Simulation summary

r²SCAN run on MoS2, nanosheet, +2% biaxial strain in its plane finished: theoretical E_gap = 0.00 eV
PBEsol+D3 run on GeSi3O8 [#5], -2.25% biaxial strain in the (001) plane finished: theoretical E_gap = 4.69 eV
rev-vdW-DF2 run on GaB3N2P2 [#156] finished: theoretical E_gap = 0.69 eV
SCAN run on ZrS2, sheet, +0.75% uniaxial strain along a shortest lattice vector finished: theoretical E_gap = 1.56 eV
revPBE run on Li2O [#224] finished: theoretical E_gap = 2.80 eV [measured: Li2O (Fm-3m): optical gap = 6.6 eV (optical absorption)]
GW (G₀W₀@PBE) run on rhombohedral perovskite LaGaO3, +2.4% biaxial strain in the (0001) plane finished: theoretical E_gap = 4.34 eV [measured: unstrained LaGaO3 (orthorhombic perovskite, Pnma): band gap = 4.4 eV]
r²SCAN run on FePtNi [#156], -0.5% biaxial strain in the (0001) plane finished: theoretical E_gap = 0.00 eV
PBEsol+D3 run on La2GaAlO6 [#123] finished: theoretical E_gap = 3.29 eV